Within TASK, MgCuP (F-43m) is found to have a hole effective mass mh* harmonically averaged over directions of 0.330 m_0. Within HSE06, the neutral indium vacancy (V_In) (next to 10 Hf and 2 In) in Hf5In3 (Cmmm) (simulation box of 32 atoms) is found to have a DOS within ~0.4 eV of EF of 0.648 states/eV per atom. Within MACE-MPA-0 (machine-learned potential), Ti8Ir2Ga (C2/m) is found to have an E_f of -0.5 eV atom⁻¹. HfTi2GeO8(010) surface (Immm) (9.7-Å-thick slab) was studied in PBEsol, where its electron affinity equals 5.9 eV. Y3TiFe8 (Cm) was studied in PBEsol (remark: doubtful), where its DOS within ~0.4 eV of EF equals 0.917 states/eV per atom, its near-EF spin polarization equals -9.98 % and its largest local magnetic moment (spin contribution) equals 1.826 μB. Within HSE06, ZrP2O7 (Pnnm) is found to have a calculated largest gap near EF of 6.113 eV and a calculated HOMO-LUMO gap of 6.113 eV. Within PBEsol, a (001) film of ZrAgAl (about 11 Å thick, orientation given in the ordered crystal's axes, with gold in place of the outermost silver) is found to have an average nearest-neighbor distance ⟨dNN⟩ of 2.704 angstrom, a thickness d from the bottommost to the topmost atom of 9.047 angstrom and a nearest-neighbor distance between a substituted site and the rest of the film of 2.710 angstrom. Within AM05, Zr2Ir3In2 (R-3m) (remark: doubtful: it includes the strain energy of another functional's geometry) is found to have an E_f of -0.6 eV atom⁻¹. Within BEEF-vdW, Rh2In5 (C2/m) is found to have a calculated band gap Eg of 0.0 eV. Within r2SCAN, a neutral C interstitial in Sc3HfAl8 (P3m1) (36-atom cell) is found to have a DOS within ~0.4 eV of EF of 0.443 states/eV per atom. Within HSE03, the (001) surface of Sr4Ag (I4/m) (6.0 Å film) (remark: doubtful) is found to have a DOS within ~0.2 eV of EF of 0.992 states/eV per atom. Neutral antisite cadmium on the zinc sublattice (Cd_Zn) (next to 4 Se) in Cd4Zn2Se5Te (P3m1) (pure-element reservoirs, 36-atom supercell) was studied in PET-OMat-S (machine-learned potential), where its energy of formation equals 0.0 eV. Within PBEsol, ZnSnSiO5 (C2/c) is found to have a conduction-band effective mass of 0.33 m_0. Within PBEsol, the (101) surface of TiNi8 (I4/mmm) (12.7 Å film) is found to have a DOS within ~0.2 eV of EF of 1.341 states/eV per atom, a near-EF spin polarization of -52.41 % and a largest local magnetic moment (spin contribution) of 0.430 μB. Within BEEF-vdW, MgNi5P2(010) surface (Immm) (9.6-Å-thick slab) is found to have a work function of 4.3 eV. Within PBEsol, a sulfur substitutional on phosphorus (S_P) (site 3 of 5) in In4Al2P5As (Cm) (1/15 substitution) is found to have a calculated largest gap near EF of 1.000 eV and a calculated HOMO-LUMO gap of 0.000 eV. Within HSE06, Ru2RhCo3 (P3m1) is found to have a magnetic moment per atom of 1.0 μB/atom. Within MACE-MPA-0 (machine-learned potential), Na2ThAs2 (P-3m1) is found to have a volume per atom of 27 Å3/atom. A potassium substitutional on lithium (K_Li) (site 2 of 2) in hexagonal LiO (P63/mmc) (1/16 substitution) was studied in LDA, where its calculated largest gap near EF equals 1.902 eV and its calculated HOMO-LUMO gap equals 1.902 eV. As measured, undoped LiO (P63/mmc) has an optical gap of 3.0 eV (powder, 295 K, UV/Vis diffuse reflectance). CdSbO2Cl (P21/m) was studied in rev-vdW-DF2, where its conduction-band effective mass equals 0.76 m_0. Zr2MoGe2(100) surface (P4/mbm) (13.6-Å-thick slab) was studied in r2SCAN, where its work function equals 3.9 eV. A neutral Cu-on-Ga antisite in ZrCuGa (Imm2) (24-atom cell, from the pure elements) was studied in r2SCAN, where its energy of formation equals 1.4 eV. Within r2SCAN, Mn3PtNi4 (Cmmm) is found to have an E_f of -0.3 eV atom⁻¹. InVSe2 (P-6m2) was studied in LDA, where its DOS within ~0.2 eV of EF equals 0.576 states/eV per atom and its average electron speed at the Fermi level equals 3.333 10⁵ m/s. Within r2SCAN, a (111) film of TaRh3 (around 11 angstroms thick, outermost rhodium swapped out for zinc) is found to have a DOS within ~0.2 eV of EF of 0.591 states/eV per atom. Within r2SCAN, a rhenium substitutional on cadmium (Re_Cd) in ilmenite-type CdSnO3 (1/8 substitution) is found to have a substitution energy of 3.6 eV. Within PBEsol, Ti2Pd2GaBi (I-42d) is found to have a volume per atom of 19 Å3/atom. The neutral phosphorus vacancy (V_P) (site 3 of 4) in In2AlP2As (Cm) (simulation box of 36 atoms) was studied in r2SCAN, where its calculated largest gap near EF equals 0.609 eV and its calculated HOMO-LUMO gap equals 0.000 eV. Within PBEsol, TiCoNi4Al4(010) surface (Cm) (6.1-Å-thick slab) is found to have a DOS within ~0.2 eV of EF of 0.673 states/eV per atom. A neutral Fe vacancy (site 6 of 6) in MnFe14Ge (Cmmm) (32-atom cell) was studied in SOGGA, where its DOS within ~0.4 eV of EF equals 1.058 states/eV per atom, its near-EF spin polarization equals 0.98 %, its net spin magnetisation per cell equals 67.18 μB and its largest local magnetic moment (spin contribution) equals 2.773 μB. Within r2SCAN, the (110) surface of Mo3Cr (P4/mmm) (6.5 Å film) is found to have an E_surf of 3.1 J/m^2. Within HSE06, Sn2Te5 (C2/m) is found to have a shortest interatomic distance d_min of 2.813 angstrom.